formula & space group & experiment & functional & result \\
\hline
Na2Ba6BiSbO12 & R-3 & - & MACE-MPA-0 (machine-learned potential) & Voigt–Reuss–Hill shear modulus 36.59 GPa; E$_{Hill}$ 93.82 GPa; Γ-point frequency of the computational cell's topmost phonon branch 575.7 cm⁻¹; energy relative to the composition-weighted average of NaBa$_3$BiO$_6$ and NaBa$_3$SbO$_6$ in their R$\bar{3}$c forms -2.575 meV per atom; Voigt-Reuss-Hill Poisson ratio ν$_{VRH}$ 0.282; longitudinal sound velocity v$_l$ (polycrystalline) 4.505 km s⁻¹ \\
TaNbMo3 & R3m & - & PET-OMat-S (machine-learned potential) & Voigt–Reuss–Hill shear modulus 82.47 GPa; E$_{Hill}$ 220.5 GPa; single-crystal elastic constant C11 331.6 GPa; single-crystal elastic constant C12 166.4 GPa; single-crystal elastic constant C13 182.2 GPa; single-crystal elastic constant C33 300.2 GPa \\
Rh$_3$Hf$_3$SiGe$_2$ & No. 174 & - & PET-MAD-S 1.6 (machine-learned potential) & Voigt–Reuss–Hill shear modulus 82.55 GPa; E$_{Hill}$ 211.3 GPa; Γ-point frequency of the computational cell's topmost phonon branch 372.3 cm⁻¹; Voigt-Reuss-Hill Poisson ratio ν$_{VRH}$ 0.280; longitudinal sound velocity v$_l$ (polycrystalline) 4.804 km s⁻¹; polycrystalline shear wave velocity 2.657 km s⁻¹ \\
NbGe$_2$ & No. 180 & - & PET-MAD-S 1.6 (machine-learned potential) & Voigt–Reuss–Hill shear modulus 115.7 GPa; E$_{Hill}$ 271.3 GPa; single-crystal elastic constant C11 266.0 GPa; single-crystal elastic constant C12 38.19 GPa; single-crystal elastic constant C13 76.48 GPa; single-crystal elastic constant C33 347.6 GPa \\
Nb$_2$TaSi$_6$ & No. 21 & - & PET-OMat-S (machine-learned potential) & Voigt–Reuss–Hill shear modulus 126.2 GPa; E$_{Hill}$ 305.4 GPa; Γ-point frequency of the computational cell's topmost phonon branch 390.7 cm⁻¹; energy relative to the composition-weighted average of TaSi$_2$ and NbSi$_2$ in their P6222 forms -2.440 meV per atom \\
GaAlSb$_2$ & No. 156 & - & PET-OMAD-S (machine-learned potential) & Voigt–Reuss–Hill shear modulus 26.36 GPa; E$_{Hill}$ 67.00 GPa; single-crystal elastic constant C11 85.22 GPa; single-crystal elastic constant C12 33.42 GPa; single-crystal elastic constant C13 25.03 GPa; single-crystal elastic constant C33 101.2 GPa \\
CdLi$_6$Br$_8$ & No. 225 & - & SevenNet-l3i5+D3(BJ) (machine-learned potential) & Voigt–Reuss–Hill shear modulus 16.37 GPa; E$_{Hill}$ 41.43 GPa; single-crystal elastic constant C11 48.03 GPa; single-crystal elastic constant C12 20.13 GPa; single-crystal elastic constant C44 18.22 GPa; Γ-point frequency of the computational cell's topmost phonon branch 340.9 cm⁻¹ \\
ZnTe & - & shear modulus = 23.5 GPa, Young's modulus = 60 GPa (polycrystal, 298 K), C11 = 71.3 GPa (cubic), C12 = 40.9 GPa (cubic), C44 = 31.2 GPa (cubic), Poisson's ratio = 0.3 (isotropic average of measured elastic constants) & PBEsol+D3(BJ)-ATM & Voigt–Reuss–Hill shear modulus 24.57 GPa; E$_{Hill}$ 64.20 GPa; single-crystal elastic constant C11 76.09 GPa; single-crystal elastic constant C12 44.89 GPa; single-crystal elastic constant C44 33.32 GPa; Voigt-Reuss-Hill Poisson ratio ν$_{VRH}$ 0.306 \\
BaCa2PbO & P4/mmm & - & PBEsol & Voigt–Reuss–Hill shear modulus 32.80 GPa; E$_{Hill}$ 80.23 GPa; Γ-point frequency of the computational cell's topmost phonon branch 307.7 cm⁻¹ \\
Ga$_4$AlSc$_3$S$_{12}$ & No. 146 & - & PET-OMat-S (machine-learned potential) & Voigt–Reuss–Hill shear modulus 17.39 GPa; E$_{Hill}$ 48.19 GPa; Γ-point frequency of the computational cell's topmost phonon branch 367.4 cm⁻¹; Voigt-Reuss-Hill Poisson ratio ν$_{VRH}$ 0.386; longitudinal sound velocity v$_l$ (polycrystalline) 5.197 km s⁻¹; polycrystalline shear wave velocity 2.242 km s⁻¹ \\
Co$_4$Fe$_3$ & No. 107 & - & MACE-MPA-0 (machine-learned potential) & Voigt–Reuss–Hill shear modulus 89.24 GPa; E$_{Hill}$ 233.1 GPa; single-crystal elastic constant C11 267.1 GPa; single-crystal elastic constant C12 173.7 GPa; single-crystal elastic constant C13 170.5 GPa; single-crystal elastic constant C33 244.1 GPa \\
NbTaS$_8$ & No. 89 & - & SevenNet-l3i5 (machine-learned potential) & Voigt–Reuss–Hill shear modulus 29.15 GPa; E$_{Hill}$ 74.28 GPa; Γ-point frequency of the computational cell's topmost phonon branch 300.4 cm⁻¹; Voigt-Reuss-Hill Poisson ratio ν$_{VRH}$ 0.274; longitudinal sound velocity v$_l$ (polycrystalline) 4.519 km s⁻¹; polycrystalline shear wave velocity 2.520 km s⁻¹ \\